Calculated properties

* orthorhombic Al3As3GaP [Amm2, no. 38], +3% (001) biaxial strain: PET-OMat-S (machine-learned potential) Tr(κL)/3 at 300 K 32.52 W m⁻¹ K⁻¹, direction-averaged lattice contribution to the thermal conductivity at 300 K with every element isotopically pure 32.93 W m⁻¹ K⁻¹
* trigonal O7SZn8 [P3m1, no. 156]: GGA-PBEsol Tr(κL)/3 at 300 K 18.61 W m⁻¹ K⁻¹, κ_lat ⊥ c at 300 K 18.39 W m⁻¹ K⁻¹, lattice thermal conductivity parallel to c (300 K) 19.03 W m⁻¹ K⁻¹, direction-averaged lattice contribution to the thermal conductivity at 300 K with every element isotopically pure 19.59 W m⁻¹ K⁻¹
* anhydrite (calcium sulfate) [Cmcm, no. 63]: GGA-PBEsol (remark: doubtful: two programs disagree under PBEsol) Tr(κL)/3 at 300 K 4.691 W m⁻¹ K⁻¹, direction-averaged lattice contribution to the thermal conductivity at 300 K with every element isotopically pure 4.729 W m⁻¹ K⁻¹ [measured: thermal conductivity 5.1 W/(m K) (anhydrite, 298 K, average of literature measurements, mostly 20-35 C)]
* B4 magnesium selenide: r²SCAN Tr(κL)/3 at 300 K 25.09 W m⁻¹ K⁻¹, κ_lat ⊥ c at 300 K 23.98 W m⁻¹ K⁻¹, lattice thermal conductivity parallel to c (300 K) 27.32 W m⁻¹ K⁻¹, direction-averaged lattice contribution to the thermal conductivity at 300 K with every element isotopically pure 27.78 W m⁻¹ K⁻¹
* tetragonal ordered AlP0.5As0.5 [P-4m2, no. 115], under 4 GPa: PET-MAD-S 1.6+D3(BJ) (machine-learned potential) Tr(κL)/3 at 300 K 73.16 W m⁻¹ K⁻¹, κ_lat ⊥ c at 300 K 76.84 W m⁻¹ K⁻¹, lattice thermal conductivity parallel to c (300 K) 65.78 W m⁻¹ K⁻¹, direction-averaged lattice contribution to the thermal conductivity at 300 K with every element isotopically pure 73.16 W m⁻¹ K⁻¹
* cubic gallium phosphide: GGA-PBEsol (remark: doubtful) Tr(κL)/3 at 300 K 102.9 W m⁻¹ K⁻¹, direction-averaged lattice contribution to the thermal conductivity at 300 K with every element isotopically pure 115.2 W m⁻¹ K⁻¹ [measured: thermal conductivity 77 W/(m K) (300 K, handbook value)]
* rhombohedral MgCN2 (magnesium cyanamide) [R-3m, no. 166], ε_[0001] = +3%, uniaxial: PET-MAD-S 1.6 (machine-learned potential) Tr(κL)/3 at 300 K 22.85 W m⁻¹ K⁻¹, κ_lat ⊥ c at 300 K 20.61 W m⁻¹ K⁻¹, lattice thermal conductivity parallel to c (300 K) 27.35 W m⁻¹ K⁻¹, direction-averaged lattice contribution to the thermal conductivity at 300 K with every element isotopically pure 23.75 W m⁻¹ K⁻¹
* HgGa4Bi4Se [R3m]: GGA-PBEsol (remark: doubtful) Tr(κL)/3 at 300 K 2.538 W m⁻¹ K⁻¹, direction-averaged lattice contribution to the thermal conductivity at 300 K with every element isotopically pure 2.550 W m⁻¹ K⁻¹
* trigonal AsMg2PSr [P3m1, no. 156], superlattice with 3/3 periodicity: GGA-PBEsol Tr(κL)/3 at 300 K 5.238 W m⁻¹ K⁻¹, κ_lat ⊥ c at 300 K 5.936 W m⁻¹ K⁻¹, lattice thermal conductivity parallel to c (300 K) 3.842 W m⁻¹ K⁻¹, direction-averaged lattice contribution to the thermal conductivity at 300 K with every element isotopically pure 5.289 W m⁻¹ K⁻¹
* 2H-tungsten disulfide, +2% (0001) biaxial strain: PET-OMAD-S+D3(BJ) (machine-learned potential) Tr(κL)/3 at 300 K 98.14 W m⁻¹ K⁻¹, κ_lat ⊥ c at 300 K 144.4 W m⁻¹ K⁻¹, lattice thermal conductivity parallel to c (300 K) 5.533 W m⁻¹ K⁻¹, direction-averaged lattice contribution to the thermal conductivity at 300 K with every element isotopically pure 122.8 W m⁻¹ K⁻¹ [measured: unstrained WS2 (P63/mmc): thermal conductivity 53 W/(m K) (bilayer), thermal conductivity 124 W/(m K) (in the basal plane, 295 K), thermal conductivity 2.9 W/(m K) (along c, 295 K, frequency-domain thermoreflectance)]
* tetragonal BaCu2O2 [I41/amd, no. 141]: GGA-PBEsol Tr(κL)/3 at 300 K 2.385 W m⁻¹ K⁻¹, κ_lat ⊥ c at 300 K 2.572 W m⁻¹ K⁻¹, lattice thermal conductivity parallel to c (300 K) 2.013 W m⁻¹ K⁻¹, direction-averaged lattice contribution to the thermal conductivity at 300 K with every element isotopically pure 2.394 W m⁻¹ K⁻¹
* L21 AlFe2Ta: PET-OMat-S (machine-learned potential) Tr(κL)/3 at 300 K 29.24 W m⁻¹ K⁻¹, direction-averaged lattice contribution to the thermal conductivity at 300 K with every element isotopically pure 29.60 W m⁻¹ K⁻¹
* ZnAlPS [R3m]: r²SCAN (remark: doubtful) Tr(κL)/3 at 300 K 21.32 W m⁻¹ K⁻¹, lattice thermal conductivity parallel to c (300 K) 19.14 W m⁻¹ K⁻¹, direction-averaged lattice contribution to the thermal conductivity at 300 K with every element isotopically pure 22.15 W m⁻¹ K⁻¹
* tetragonal BaS3 (barium trisulfide) [P-421m, no. 113]: PET-OMat-S (machine-learned potential) Tr(κL)/3 at 300 K 1.019 W m⁻¹ K⁻¹, κ_lat ⊥ c at 300 K 0.982 W m⁻¹ K⁻¹, lattice thermal conductivity parallel to c (300 K) 1.091 W m⁻¹ K⁻¹, direction-averaged lattice contribution to the thermal conductivity at 300 K with every element isotopically pure 1.020 W m⁻¹ K⁻¹
* half-Heusler TiCoAs [F-43m], at 12 GPa: PET-OMat-S+D3(BJ) (machine-learned potential) Tr(κL)/3 at 300 K 43.62 W m⁻¹ K⁻¹, direction-averaged lattice contribution to the thermal conductivity at 300 K with every element isotopically pure 44.59 W m⁻¹ K⁻¹
* cubic Ca3NSb [Pm-3m, no. 221], under 4.5 GPa: PET-OMAD-S+D3(BJ) (machine-learned potential) Tr(κL)/3 at 300 K 8.657 W m⁻¹ K⁻¹, direction-averaged lattice contribution to the thermal conductivity at 300 K with every element isotopically pure 8.870 W m⁻¹ K⁻¹
* tetragonal FLuSe [P4/nmm, no. 129]: PET-MAD-S 1.6 (machine-learned potential) Tr(κL)/3 at 300 K 2.548 W m⁻¹ K⁻¹, κ_lat ⊥ c at 300 K 3.252 W m⁻¹ K⁻¹, lattice thermal conductivity parallel to c (300 K) 1.140 W m⁻¹ K⁻¹, direction-averaged lattice contribution to the thermal conductivity at 300 K with every element isotopically pure 2.568 W m⁻¹ K⁻¹
* tetragonal ordered Hf0.5Zr0.5O2 [P-4m2, no. 115], superlattice with 1/1 periodicity: r²SCAN Tr(κL)/3 at 300 K 3.616 W m⁻¹ K⁻¹, lattice thermal conductivity parallel to c (300 K) 3.005 W m⁻¹ K⁻¹, direction-averaged lattice contribution to the thermal conductivity at 300 K with every element isotopically pure 3.621 W m⁻¹ K⁻¹
* wurtzite GaAs [P63mc]: PET-OMat-S (machine-learned potential) Tr(κL)/3 at 300 K 28.68 W m⁻¹ K⁻¹, κ_lat ⊥ c at 300 K 29.17 W m⁻¹ K⁻¹, lattice thermal conductivity parallel to c (300 K) 27.68 W m⁻¹ K⁻¹, direction-averaged lattice contribution to the thermal conductivity at 300 K with every element isotopically pure 29.21 W m⁻¹ K⁻¹ [measured: GaAs (F-43m): thermal conductivity 46 W/(m K) (typical value), thermal conductivity 0.46 W/(cm K) (300 K)]
* cubic ordered Al0.25Ga0.75Sb [P-43m, no. 215]: r²SCAN Tr(κL)/3 at 300 K 40.14 W m⁻¹ K⁻¹, direction-averaged lattice contribution to the thermal conductivity at 300 K with every element isotopically pure 41.03 W m⁻¹ K⁻¹
* α-GeTe [R3m], at 1.5 GPa: GGA-PBEsol (remark: doubtful) Tr(κL)/3 at 300 K 5.286 W m⁻¹ K⁻¹, κ_lat ⊥ c at 300 K 5.486 W m⁻¹ K⁻¹, direction-averaged lattice contribution to the thermal conductivity at 300 K with every element isotopically pure 5.406 W m⁻¹ K⁻¹ [measured: GeTe (R3m) at ambient pressure: thermal conductivity 7 W/(m K) (300 K)]
* trigonal Al2AsInP2 [P3m1, no. 156], +1.5% (10-10) biaxial strain: PET-MAD-S 1.6 (machine-learned potential) Tr(κL)/3 at 300 K 23.68 W m⁻¹ K⁻¹, κ_lat ⊥ c at 300 K 29.14 W m⁻¹ K⁻¹, lattice thermal conductivity parallel to c (300 K) 12.74 W m⁻¹ K⁻¹, direction-averaged lattice contribution to the thermal conductivity at 300 K with every element isotopically pure 23.70 W m⁻¹ K⁻¹
* tetragonal As2Li2MgZn [P-4m2, no. 115]: GGA-PBEsol Tr(κL)/3 at 300 K 5.117 W m⁻¹ K⁻¹, κ_lat ⊥ c at 300 K 5.486 W m⁻¹ K⁻¹, lattice thermal conductivity parallel to c (300 K) 4.379 W m⁻¹ K⁻¹, direction-averaged lattice contribution to the thermal conductivity at 300 K with every element isotopically pure 5.270 W m⁻¹ K⁻¹
* rhombohedral Al3B4N7 [R3m, no. 160], under 5 GPa: PET-OMat-S (machine-learned potential) Tr(κL)/3 at 300 K 55.85 W m⁻¹ K⁻¹, κ_lat ⊥ c at 300 K 57.36 W m⁻¹ K⁻¹, lattice thermal conductivity parallel to c (300 K) 52.84 W m⁻¹ K⁻¹, direction-averaged lattice contribution to the thermal conductivity at 300 K with every element isotopically pure 57.28 W m⁻¹ K⁻¹